Simulation summary

crystal, symmetry, observed, functional, calculated band-gap energy [eV]
double perovskite LiO₆ReSr₂, I4/m, -, DD-r2SCANH with spin-orbit coupling, 4.03
O₈Sr₂Ti₃, C2/m, -, r2SCANh, 4.19
rock-salt calcium monosulfide, -, band gap = 4.4 eV (indirect), HSE06 hybrid DFT, 3.41
barium tellurate, Pbcn, -, HSE06 hybrid DFT, 4.27
Cu₂MgSnTe₄, I-42m, -, HSE06 hybrid DFT, 0.91
HfK₂Te₃, C2/m, -, r2SCAN meta-GGA, 1.64
P4Se3, Pnma, -, HSE06 hybrid DFT, 2.43
CaSc2Te4, C2/m, -, HSE06 hybrid DFT, 1.35
barium hypomanganate, R-3m, -, HSE06 hybrid DFT, 3.51
BiCa₃I₃, Pm-3m, -, G0W0 with spin-orbit coupling, 2.39
Co3O2(BO3), Pbam, -, HSE06 hybrid DFT, 2.91
Al₄CdO₇, C2/c, -, DD-r2SCANH with spin-orbit coupling, 6.94
alpha-Bi2O3, P21/c, band gap = 2.8 eV (approximate), HSE06 hybrid DFT, 3.56
GeInS₃, R-3, -, HSE06 hybrid DFT, 1.97
AgAlTe2, I-42d, "band gap = 2.27 eV (chalcopyrite, direct)", HSE06 with spin-orbit coupling, 1.86
spinel MgTe₄Y₂, -, -, HSE06 hybrid DFT, 1.30
cordierite (Al₄Mg₂O₁₈Si₅), -, -, HSE06 hybrid DFT, 6.72
spinel zinc indate, -, -, HSE06 hybrid DFT, 2.95
zirconium thallium carbide MAX phase, -, -, r2SCAN meta-GGA, 0.00
tetraboron carbide, Cm, "B4C (icosahedral, R-3m): band gap = 2.0 eV", HSE06 hybrid DFT, 3.80
nickel monosilicide, Pmmn, "NiSi (Pnma): band gap = 0 eV (metallic, no gap)", r2SCAN meta-GGA, 0.00
PbY2Te4, C2/m, -, HSE06 hybrid DFT, 1.24
AsCuNa₂, Cmcm, -, HSEsol, 1.23
MoO₆Sr₃, R-3, -, HSE06 hybrid DFT, 3.92
LiNa₃O₅Te, P-1, -, G0W0 with spin-orbit coupling, 5.58
ordered CdSe₀.₅S₀.₅, I-42d, -, HSE06 hybrid DFT, 1.79
Th3HgC, Pm-3m, -, r2SCAN meta-GGA, 0.00
CuZn2TeO6, Ibca, -, r2SCAN+U, 1.86
Ga₂GeN₄Zn, Pmn2₁, "Ga2GeN4Zn (alloy, P63mc): band gap = 3.02 eV", HSE06+D3, 3.41
zinc diarsenide, P2₁/c, band gap = 0.9 eV (298 K), r2SCAN meta-GGA, 0.51
Li₄O₅Te, P-1, -, r2SCANh, 4.84
CrGeS₃, R-3, -, HSE06 hybrid DFT, 2.49